Relaxed structures from a DFT study of a vacancy on Te's site in ZnTe (F-43m)

They can include metastable forms, forms that only their symmetry keeps from distorting, and reference structures, such as a clean host or a free molecule. Many lattices were held, and may come from another functional.

A supercell with the defect (31 Te and 32 Zn atoms, charge +2), relaxed in r2SCAN:
63
Lattice="0 12.228 0 -12.228 0 0 0 0 12.228" pbc="T T T"
Zn -6.073 0 0.003
Zn -3.104 3.053 0.003
Zn 0.001 6.152 0.004
Zn -9.175 9.124 0.004
Te -4.585 1.53 1.526
Te -1.553 4.612 1.487
Te -10.697 7.642 1.526
Te -4.585 7.643 1.527
Te -7.614 10.674 1.487
Te -7.615 4.613 1.565
Te -1.555 10.673 1.565
Zn -3.105 -0.001 3.056
Zn -6.073 3.055 3.056
Zn -3.08 6.132 3.066
Zn -9.175 6.153 3.059
Zn -6.097 9.146 3.069
Zn -0.001 9.124 3.055
Zn -0.366 3.416 3.422
Zn -8.81 11.861 3.422
Te -1.554 1.489 4.61
Te -7.613 1.568 4.609
Te -10.659 4.611 4.61
Te -4.581 4.591 4.588
Te -7.637 7.645 4.589
Te -1.531 7.641 4.587
Te -10.737 10.672 4.609
Te -4.586 10.695 4.588
Zn -3.081 3.062 6.137
Zn -6.109 6.117 6.122
Zn -0.011 6.13 6.136
Zn -9.165 9.146 6.138
Zn -3.063 9.163 6.121
Zn -6.097 12.215 6.138
Zn -9.172 3.05 6.159
Zn -12.226 12.225 6.158
Te -10.696 1.528 7.64
Te -4.585 1.529 7.64
Te -7.635 4.591 7.642
Te -1.531 4.589 7.638
Te -10.698 7.641 7.64
Te -4.582 7.643 7.64
Te -7.636 10.694 7.639
Te -1.53 10.696 7.642
Zn 0.001 3.05 9.129
Zn -9.175 12.224 9.129
Zn -3.081 12.216 9.15
Zn -6.094 3.062 9.152
Zn -9.162 6.131 9.152
Zn -3.063 6.117 9.167
Zn -0.009 9.145 9.151
Zn -6.108 9.161 9.166
Te -7.615 1.49 10.67
Te -1.555 1.568 10.67
Te -10.736 4.611 10.67
Te -4.586 4.591 10.692
Te -7.636 7.642 10.692
Te -1.53 7.645 10.693
Te -10.659 10.673 10.671
Te -4.582 10.696 10.693
Zn -8.81 3.415 11.867
Zn -0.368 11.86 11.865
Zn -6.095 6.132 12.22
Zn -3.081 9.145 12.221

A supercell with the defect (107 Te and 108 Zn atoms, charge +2), relaxed in r2SCAN:
215
Lattice="0 18.342 0 -18.342 0 0 0 0 18.342" pbc="T T T"
Zn -12.16 0.008 0.008
Zn -3.127 3.045 0.013
Zn -18.333 6.18 0.01
Zn -15.294 15.216 0.011
Te -10.661 1.527 1.526
Te -4.626 1.526 1.528
Te -7.643 4.594 1.527
Te -1.558 4.613 1.488
Te -16.814 7.68 1.527
Te -10.688 7.654 1.532
Te -4.597 7.654 1.521
Te -13.748 10.701 1.528
Te -7.642 10.7 1.528
Te -1.537 10.7 1.529
Te -16.814 13.718 1.527
Te -10.688 13.744 1.52
Te -4.597 13.744 1.538
Te -13.727 16.784 1.487
Te -7.644 16.804 1.531
Te -13.728 4.614 1.568
Te -1.56 16.783 1.57
Zn -3.127 0.009 3.048
Zn -12.158 3.045 3.044
Zn -15.296 6.183 3.046
Zn -18.333 15.216 3.047
Zn -6.14 3.069 3.071
Zn -9.165 6.122 3.059
Zn -3.095 6.147 3.064
Zn -12.22 9.177 3.059
Zn -6.12 9.177 3.062
Zn -0.016 9.192 3.071
Zn -15.274 12.205 3.073
Zn -9.166 12.221 3.062
Zn -3.065 12.219 3.064
Zn -12.194 15.247 3.064
Zn -6.122 15.275 3.064
Zn -9.152 18.326 3.075
Zn -0.374 3.428 3.431
Zn -14.915 17.97 3.429
Te -7.643 1.527 4.595
Te -1.56 1.487 4.615
Te -13.728 1.57 4.612
Te -16.772 4.614 4.614
Te -10.693 4.59 4.589
Te -4.588 4.584 4.585
Te -13.751 7.649 4.589
Te -7.641 7.644 4.587
Te -1.531 7.642 4.585
Te -16.815 10.698 4.594
Te -10.698 10.7 4.588
Te -4.588 10.697 4.59
Te -1.534 13.749 4.593
Te -13.757 13.755 4.586
Te -7.645 13.754 4.59
Te -16.855 16.783 4.614
Te -10.701 16.81 4.587
Te -4.592 16.807 4.594
Zn -9.165 3.06 6.122
Zn -12.223 6.119 6.118
Zn -6.117 6.119 6.119
Zn -0.008 6.149 6.148
Zn -15.282 9.177 6.121
Zn -9.169 9.172 6.117
Zn -3.063 9.171 6.122
Zn -12.223 12.225 6.12
Zn -6.116 12.225 6.119
Zn -0.005 12.218 6.125
Zn -9.171 15.277 6.122
Zn -3.063 15.277 6.123
Zn -12.196 18.334 6.149
Zn -6.123 18.336 6.125
Zn -18.334 0.008 6.181
Zn -15.295 3.046 6.183
Zn -3.095 3.063 6.151
Zn -15.278 15.249 6.151
Te -13.751 4.591 7.648
Te -7.641 4.588 7.643
Te -1.53 4.586 7.642
Te -10.699 7.643 7.642
Te -4.587 7.643 7.643
Te -13.754 10.7 7.643
Te -7.643 10.699 7.644
Te -1.532 10.696 7.646
Te -10.7 13.754 7.643
Te -4.587 13.754 7.645
Te -13.757 16.813 7.644
Te -7.645 16.809 7.646
Te -16.815 1.527 7.679
Te -10.689 1.534 7.653
Te -4.598 1.52 7.656
Te -16.807 7.653 7.653
Te -16.821 13.744 7.655
Te -1.534 16.807 7.651
Zn -12.22 3.06 9.178
Zn -6.121 3.062 9.177
Zn -0.016 3.072 9.193
Zn -15.282 6.121 9.177
Zn -9.169 6.118 9.172
Zn -3.063 6.121 9.172
Zn -12.224 9.172 9.172
Zn -6.115 9.173 9.173
Zn -0.004 9.176 9.178
Zn -15.28 12.221 9.177
Zn -9.169 12.226 9.173
Zn -3.061 12.225 9.175
Zn -12.222 15.279 9.172
Zn -6.116 15.28 9.175
Zn -0.004 15.274 9.181
Zn -15.273 18.328 9.195
Zn -9.166 18.337 9.178
Zn -3.066 18.336 9.181
Te -13.748 1.529 10.699
Te -7.642 1.528 10.699
Te -1.538 1.529 10.699
Te -16.813 4.593 10.699
Te -10.697 4.589 10.7
Te -4.587 4.59 10.697
Te -13.753 7.643 10.699
Te -7.642 7.644 10.699
Te -1.531 7.644 10.697
Te -16.812 10.699 10.699
Te -10.698 10.699 10.698
Te -4.586 10.699 10.7
Te -13.752 13.754 10.697
Te -7.642 13.754 10.7
Te -1.531 13.753 10.703
Te -16.813 16.804 10.7
Te -10.697 16.809 10.697
Te -4.587 16.809 10.703
Zn -15.269 3.071 12.206
Zn -9.164 3.062 12.221
Zn -3.065 3.063 12.22
Zn -12.221 6.12 12.225
Zn -6.115 6.119 12.226
Zn -0.003 6.123 12.22
Zn -15.278 9.177 12.221
Zn -9.168 9.173 12.226
Zn -3.059 9.173 12.227
Zn -12.223 12.226 12.225
Zn -6.115 12.226 12.227
Zn -0.002 12.221 12.223
Zn -15.279 15.277 12.22
Zn -9.168 15.281 12.226
Zn -3.063 15.277 12.229
Zn -12.219 18.338 12.219
Zn -6.119 18.339 12.223
Zn -0.016 18.327 12.203
Te -16.814 1.529 13.717
Te -10.687 1.522 13.743
Te -4.596 1.538 13.745
Te -1.533 4.592 13.75
Te -16.819 7.654 13.744
Te -16.805 13.746 13.745
Te -13.75 16.809 13.75
Te -13.755 4.587 13.755
Te -7.643 4.59 13.754
Te -10.697 7.643 13.753
Te -4.585 7.644 13.756
Te -13.751 10.698 13.753
Te -7.641 10.7 13.755
Te -1.53 10.701 13.755
Te -10.697 13.756 13.755
Te -4.585 13.753 13.756
Te -7.638 16.81 13.754
Te -1.53 16.814 13.756
Zn -15.296 0.011 15.216
Zn -18.333 3.046 15.216
Zn -12.193 3.064 15.249
Zn -15.276 6.15 15.249
Zn -0.007 15.25 15.249
Zn -6.121 3.063 15.277
Zn -9.169 6.121 15.278
Zn -3.062 6.12 15.28
Zn -12.22 9.172 15.277
Zn -6.115 9.174 15.281
Zn -0.002 9.178 15.277
Zn -15.279 12.22 15.275
Zn -9.167 12.226 15.281
Zn -3.061 12.226 15.28
Zn -12.221 15.279 15.278
Zn -6.113 15.277 15.278
Zn -9.162 18.338 15.274
Zn -3.094 18.335 15.25
Te -13.727 1.487 16.784
Te -7.642 1.529 16.803
Te -1.558 1.57 16.785
Te -16.854 4.615 16.783
Te -10.698 4.586 16.81
Te -4.591 4.592 16.809
Te -13.754 7.644 16.811
Te -7.644 7.645 16.809
Te -1.533 7.65 16.808
Te -16.811 10.699 16.804
Te -10.696 10.698 16.809
Te -4.586 10.702 16.81
Te -13.75 13.75 16.807
Te -7.639 13.755 16.81
Te -1.528 13.755 16.812
Te -16.772 16.785 16.785
Te -10.691 16.808 16.806
Te -4.586 16.812 16.813
Zn -14.915 3.427 17.971
Zn -0.373 17.969 17.971
Zn -9.148 3.071 18.326
Zn -12.193 6.147 18.332
Zn -6.122 6.123 18.338
Zn -15.268 9.192 18.328
Zn -9.164 9.178 18.336
Zn -3.065 9.179 18.339
Zn -12.219 12.219 18.337
Zn -6.119 12.222 18.339
Zn -0.013 12.202 18.326
Zn -3.094 15.246 18.334
Zn -9.163 15.276 18.338
Zn -6.141 18.324 18.326

A supercell with the defect (31 Te and 32 Zn atoms, charge +2), relaxed in HSE06 with r2SCAN's correction to the forces for the k-mesh:
63
Lattice="0 12.2754 0 -12.2754 0 0 0 0 12.2754" pbc="T T T"
Zn -6.095 -0.001 0.001
Zn -3.115 3.064 0.004
Zn 0.001 6.178 0.002
Zn -9.211 9.159 0.005
Te -4.602 1.534 1.532
Te -1.56 4.631 1.494
Te -10.739 7.671 1.533
Te -4.602 7.672 1.531
Te -7.642 10.713 1.494
Te -7.644 4.63 1.571
Te -1.561 10.713 1.571
Zn -3.114 0 3.067
Zn -6.095 3.064 3.067
Zn -9.21 6.178 3.069
Zn -3.092 6.157 3.078
Zn -12.274 9.159 3.067
Zn -6.117 9.181 3.079
Zn -0.364 3.427 3.434
Zn -8.846 11.906 3.435
Te -1.561 1.496 4.63
Te -7.643 1.573 4.628
Te -10.7 4.63 4.63
Te -4.6 4.608 4.605
Te -7.666 7.674 4.606
Te -1.537 7.67 4.605
Te -10.778 10.712 4.63
Te -4.603 10.737 4.605
Zn -6.133 6.139 6.145
Zn -3.076 9.198 6.143
Zn -9.211 3.062 6.185
Zn -3.093 3.076 6.161
Zn -0.01 6.157 6.16
Zn -9.199 9.181 6.162
Zn -6.117 12.264 6.16
Zn 0 12.274 6.184
Te -10.74 1.533 7.671
Te -4.602 1.536 7.67
Te -7.667 4.607 7.673
Te -1.537 4.608 7.668
Te -10.739 7.672 7.671
Te -4.602 7.672 7.669
Te -7.666 10.737 7.668
Te -1.538 10.737 7.672
Zn -6.118 3.075 9.187
Zn 0.001 3.064 9.163
Zn -3.078 6.14 9.202
Zn -9.199 6.157 9.186
Zn -6.134 9.196 9.202
Zn -0.01 9.183 9.185
Zn -9.21 12.273 9.164
Zn -3.092 12.265 9.185
Te -7.643 1.496 10.711
Te -1.561 1.574 10.711
Te -10.777 4.631 10.711
Te -4.604 4.607 10.736
Te -7.667 7.67 10.735
Te -1.537 7.674 10.734
Te -10.701 10.713 10.712
Te -4.599 10.737 10.733
Zn -8.848 3.425 11.916
Zn -0.366 11.908 11.914
Zn -6.119 6.156 12.268
Zn -3.093 9.182 12.266

A supercell with the defect (31 Te and 32 Zn atoms, charge +2), relaxed in PBEsol with r2SCAN's correction to the forces for the k-mesh:
63
Lattice="0 12.1413 0 -12.1413 0 0 0 0 12.1413" pbc="T T T"
Zn -3.082 3.032 0.002
Zn 0 6.112 0.001
Zn -9.108 9.057 0.003
Zn -6.027 12.14 0.001
Te -4.55 1.518 1.514
Te -1.543 4.583 1.471
Te -10.622 7.588 1.515
Te -4.551 7.588 1.514
Te -7.556 10.595 1.471
Te -7.556 4.583 1.559
Te -1.548 10.591 1.562
Zn -6.026 3.031 3.034
Zn -9.107 6.113 3.035
Zn -3.055 6.085 3.041
Zn -6.054 9.084 3.042
Zn -0.002 9.054 3.037
Zn -3.085 12.138 3.037
Zn -0.362 3.387 3.399
Zn -8.752 11.774 3.4
Te -1.548 1.471 4.584
Te -7.557 1.562 4.579
Te -10.577 4.583 4.58
Te -4.547 4.559 4.555
Te -7.58 7.593 4.556
Te -1.523 7.583 4.557
Te -10.669 10.59 4.585
Te -4.557 10.617 4.558
Zn -9.108 3.031 6.118
Zn -3.056 3.041 6.091
Zn -6.067 6.072 6.076
Zn -0.007 6.086 6.09
Zn -9.1 9.083 6.092
Zn -3.043 9.097 6.077
Zn -6.055 12.133 6.09
Zn -0.003 12.137 6.121
Te -10.622 1.518 7.586
Te -4.552 1.519 7.586
Te -7.58 4.56 7.589
Te -1.521 4.56 7.582
Te -10.621 7.588 7.587
Te -4.552 7.588 7.585
Te -7.58 10.619 7.582
Te -1.524 10.617 7.592
Zn -6.053 3.042 9.089
Zn 0 3.032 9.061
Zn -9.099 6.087 9.089
Zn -3.044 6.073 9.101
Zn -6.067 9.097 9.101
Zn -0.008 9.085 9.09
Zn -9.108 12.139 9.062
Zn -3.056 12.133 9.09
Te -7.556 1.474 10.59
Te -1.544 1.563 10.591
Te -10.665 4.584 10.59
Te -4.554 4.56 10.615
Te -7.58 7.586 10.615
Te -1.521 7.592 10.615
Te -10.577 10.595 10.592
Te -4.548 10.619 10.614
Zn -8.752 3.387 11.787
Zn -0.364 11.776 11.786
Zn -6.054 6.086 12.134
Zn -3.056 9.084 12.133
